Calculations on TbDy<sub>2</sub>Ru [Pnma] with DFT-r2SCAN yield a volume of 26 Å³ per atom.
Calculations on BaTi5O11 [P21/c] with DFT-r2SCAN yield a volume of 12 Å³ per atom. Experiment gives it a volume of 11.77 Å³/atom (diffraction).
Calculations on Sr8PdN4 [R-3m] with r2SCAN+rVV10 yield a volume of 28 Å³ per atom.
Calculations on Mn2VGa [Fm-3m] with DFT-r2SCAN yield a volume of 14 Å³ per atom. When Mn2VGa (Fm-3m) is measured, the volume is 14.15 Å³/atom (diffraction).